Simulation summary

According to r2SCAN+U, cubic Mg$_{3}$FeO$_{4}$ (space group Pm$\bar{3}$m) has a bulk modulus K of 170 GPa. Measurements on Mg0.75Fe0.25O (alloy, Fm-3m) find a bulk modulus of 160 GPa (300 K, spin-crossover EOS refit).
At the derived from r2SCAN and from diffusion Monte Carlo on cohesion (with LDA's fixed nodes) level, dmitryivanovite (CaAl$_{2}$O$_{4}$) shows a DMC atomization energy per unit volume of 0.498 eV/Å³.
According to DFT-PBEsol, the (111) facet of tetragonal Ti$_{2}$ZnIn (space group P4/mmm) has a surface energy σ of 1.6 J/m².
According to DFT (r2SCAN), tetragonal MgHgSi$_{2}$As$_{4}$ (space group I$\bar{4}$) has a bulk modulus K of 67 GPa.
According to HSE06 with independent particles, orthorhombic CdSiAsP (space group I2$_{1}$2$_{1}$2$_{1}$) (wavelength: 589) has an independent-particle optical dielectric constant from the HSE06 band structure of 9.16.
At the DFT (r2SCAN) level, monoclinic Y$_{5}$ScN$_{6}$ (space group C2/m) shows a formation energy of -2.0 eV per atom.
According to DFT (r2SCAN), the (100) facet of cubic BaSrCaMoO$_{6}$ (space group F$\bar{4}$3m) (remark: perhaps lowered by a distortion) has a surface energy σ of 1.0 J/m².
According to AMSET (on r2SCAN's bands), Sr2Sn (space group Pnma) (light: 638, lifetime: 1, gap: G0W0, bands: semilocal) has an electron mobility (μ$_{e}$) of the cell's absorber of 144.2 cm2/V·s and a hole mobility μ$_{p}$ in the solar cell of 40.4 cm2/V·s.
According to DFT (r2SCAN), tetragonal ZrGeSb (space group P4/nmm) has a modulus of rigidity (G) of 79 GPa and an E of 189 GPa.
According to DFT (r2SCAN), FeCo5Ga4 (space group R-3m) has a bulk modulus K of 189 GPa.
According to DFT (r2SCAN), trigonal PbNb$_{6}$S$_{8}$ (space group P$\bar{3}$) has a bulk modulus K of 106 GPa.
According to DD-r2SCANH with spin-orbit coupling, Ba2Sb2O7 (space group Imma) has a calculated E$_{gap}$ of 3.9 eV.
According to r2SCAN+U, CaFe3Si4O12 (space group C2) has a cell volume per atom of 11 Å³ per atom.
According to DFT (r2SCAN), orthorhombic ZrSe$_{5}$ (space group Cmcm) (spin-unpolarized) has a calculated E$_{gap}$ of 0.0 eV.
According to hybrid DFT (HSE06), B1 PbTe has a calculated E$_{gap}$ of 1.1 eV. Measurements on it find a band gap of 0.29 eV (bulk).
According to DFT (r2SCAN), cubic Ba$_{2}$CaMoO$_{6}$ (space group Fm$\bar{3}$m) has a ρ of 5.70 g/cc, a formation energy with respect to competing phases of -47 meV per atom and an E$_{coh}$ of 5.82 eV per atom.
At the r2SCAN+U level, Ce2AlVO6 (space group P21/c) shows a bulk modulus K of 185 GPa.
At the DFT (r2SCAN) level, tetragonal MgGeP$_{2}$ (space group I$\bar{4}$2d) shows a modulus of rigidity (G) of 35 GPa and an E of 90 GPa.
At the hybrid DFT (HSE06) level, orthorhombic TlCrO$_{3}$ (space group Pnma) shows a calculated E$_{gap}$ of 1.6 eV.
At the r2SCAN+rVV10 level, GaAlSb2 (space group I-42d) shows a net magnetic moment μ of 0.0 μ_B/atom.
According to rev-vdW-DF2, orthorhombic TaSe$_{5}$ (space group Cmcm) has a formation energy of -0.4 eV per atom.
According to HSE06 fit to orders, Monte Carlo, Bi2FeO6 (space group C2/c) (transition: Néel) has a T_N from exchange constants fitted to HSE06 energies of spin configurations of 17 K.
According to r2SCAN+rVV10, the (11$\bar{1}$) facet of monoclinic C$_{7}$H$_{4}$OClF (space group P2$_{1}$/c) has a surface energy σ of 0.1 J/m².
At the r2SCAN+rVV10 level, the (010) surface of Hg2CdSe2S (space group Cmc21) shows a surface energy σ of 0.3 J/m².
According to DFT (r2SCAN), rhombohedral Fe$_{9}$Ga (space group R$\bar{3}$m) has a ρ of 8.03 g/cc, a formation energy with respect to competing phases of 3 meV per atom, an E$_{coh}$ of 4.53 eV per atom and an electronic density of states at the Fermi level N(E$_{F}$) of 0.65 per eV per atom.
According to r2SCAN+U, trigonal ZnMnS$_{2}$ (space group P3m1) has a formation energy of -1.0 eV per atom.
At the r2SCAN+U level, BaSm2CoO5 (space group Immm) (remark: 4f moments left out) shows a largest site-resolved magnetic moment of 2.46 Bohr magnetons, a net magnetization of 0.00 T and an energy of the lowest non-ferromagnetic order relative to the ferromagnetic state of -54 meV per magnetic atom.
According to r2SCAN+U, rhombohedral BaNi$_{4}$O$_{8}$ (space group R$\bar{3}$m) has a bulk modulus K of 98 GPa.
At the diffusion Monte Carlo on cohesion (with LDA's fixed nodes) level, cubic CsAlO$_{2}$ (space group Fd$\bar{3}$m) shows a DMC cohesive energy of 5.28 eV per atom.
According to DFT (r2SCAN), Mn3CuAl4 (space group Pmmm) has a cell volume per atom of 14 Å³ per atom.
At the DFT (r2SCAN) level, the (01$\bar{1}$5) facet of rhombohedral Sc$_{3}$MgCo$_{8}$ (space group R3m) shows a surface energy σ of 2.1 J/m².
At the the RPA on the bulk modulus (on r2SCAN's orbitals) level, Zn2SnGeP4 (space group I-4) shows a RPA bulk modulus of 81.1 GPa.